| Formula | Space group | Case | Functional | Remark | Result | experiment |
|---|---|---|---|---|---|---|
| Al₂CO | P6̄m2, hexagonal | - | hybrid DFT (HSE06) | - | calculated electronic band gap 3.0 eV | - |
| Ti2AlCu | P4/mmm | neutral Ti-on-Cu antisite, 32-atom cell | DFT (LDA) | - | electronic density of states near the Fermi level (within about 0.4 eV) 0.994 states/eV per atom | - |
| HfTiO4 | Pmn21 | (100) surface, 3.9 Å film | DFT (PBEsol) | - | E_surf 0.5 J m⁻² | - |
| RbYS₂ | R3̄m, rhombohedral | - | DFT (PBEsol) | doubtful: it includes the strain energy of another functional's geometry | formation enthalpy -1.9 eV/atom | - |
| InAlO₃ | R3c, rhombohedral | - | DFT (PBEsol) | - | lattice parameter a 5.153 Å; c lattice constant 13.37 Å; density 6.148 g cm⁻³; mean NN distance 1.938 Å; smallest interatomic separation 1.898 Å | - |
| GaAl4P4As | R3m | (11-20) surface, 5.8 Å film | AM05 | - | EA 4.9 eV | - |
| Mg2SnO4 | Pbam | (100) surface, 13.0 Å film | DFT (r2SCAN) | - | EA 4.4 eV | - |
| Nb₄CP₃ | P3m1, trigonal | V_Nb⁰ defect (site 6 of 8), 48-atom supercell, elemental reference states | r²SCAN+rVV10 | doubtful: it includes the strain energy of another functional's geometry | formation enthalpy 1.6 eV | - |
| Ta₂O₅ | Cmmm, orthorhombic | - | DFT (PBEsol) | - | V/N 14 Å^3/atom | Ta2O5 (Pmmm): volume = 12.73 Å³/atom (diffraction) |
| C16 Zr₂Ni (101) surface | I4/mcm, tetragonal | 6.1 Å thick layer | DFT (PBE) | - | work function φ 3.6 eV | - |
| Ba2CaMoO6 | Fm-3m | - | PET-MAD-S 1.6+D3(BJ) (machine-learned potential) | - | V/N 15 Å^3/atom | volume = 14.71 Å³/atom (diffraction) |
| rock-salt HfN | Fm3̄m, cubic | P_N defect, substituted fraction x = 1/16 | MACE-MPA-0 (machine-learned potential) | - | energy of substitution 2.5 eV | - |
| matlockite-type BaFCl | - | - | DFT (PBEsol) | - | V/N 23 Å^3/atom | volume = 23.25 Å³/atom (diffraction) |
| MnFe₆ (100) surface | C2/m, monoclinic | 10.1 Å thick layer | DFT (PBEsol) | doubtful | total magnetic moment per atom 1.3 Bohr magnetons per atom | - |
| beta-GaSe | P63/mmc | sheet, 3 layers | PBE+D3(BJ) | - | energy of cleavage 0.3 J m⁻² | - |
| NaAuPb | Fmmm | - | r²SCAN+rVV10+SOC | doubtful: it includes the strain energy of another functional's geometry | formation enthalpy -0.2 eV/atom | - |
| Cs₂LiGaF₆ | P3̄m1, trigonal | Liᵢ⁰ defect, 30-atom supercell, elemental reference states | SevenNet-l3i5+D3(BJ) (machine-learned potential) | - | formation enthalpy -0.8 eV | - |
| LiH (001) surface | Fm3̄m, cubic | 16.1 Å thick layer | DFT (PBE) | - | calculated minimum vertical band gap 2.631 eV | - |
| Mn₂Fe₃ | Fmmm, orthorhombic | - | PET-OMat-S (machine-learned potential) | - | lowest zone-center optical phonon frequency (negative if imaginary) 73.27 cm⁻¹ | - |
| ordered Zr₀.₅Ti₀.₅O₂ (100) surface | Pmn2₁, orthorhombic | 3.9 Å thick layer | hybrid DFT (HSE06) | - | ionization potential (IP) 8.7 eV | - |
| ordered LiMgAs₀.₅P₀.₅ | P4̄m2, tetragonal | - | MACE-MPA-0 (machine-learned potential) | - | formation energy referenced to the F4̄3m phases of LiMgP and LiMgAs 10.42 meV per atom | - |
| Rb2CaH4 | I4/mmm | - | DFT (PBEsol) | - | V/N 21 Å^3/atom | volume = 21.57 Å³/atom (diffraction) |
| CsKAgGaF₆ | F4̄3m, cubic | - | SevenNet-0 (machine-learned potential) | - | G_VRH 8.52 GPa; VRH-averaged elastic modulus E 24.01 GPa; Γ-point frequency of the computational cell's topmost phonon branch 471.2 cm⁻¹; Hill-averaged Poisson ratio 0.409; longitudinal wave speed cL in a polycrystal 3.525 km/s; isotropic aggregate VS 1.381 km/s | - |
| ordered In₀.₂₅Ga₀.₇₅Se₀.₂₅S₀.₇₅ | P3m1, trigonal | Bi_Se defect, substituted fraction x = 1/4 | PBE+D3(BJ) | doubtful: the moment doesn't fit the electron count, so bands are partly filled on this k-mesh | calculated largest eigenvalue gap in the neighborhood of the Fermi level 0.300 eV; calculated energy of the lowest unoccupied state relative to the highest occupied state 0.000 eV | - |